Calculated properties

## NpInBr4 (C2/c, #15)
r2SCAN+rVV10 results
volume: 35.9 Å^3/atom

## C14H6AgN7O3 (Cm, #8)
r2SCAN+rVV10 results
volume: 11.7 Å^3/atom
experiment: volume 12.34 Å³/atom (160 K, diffraction)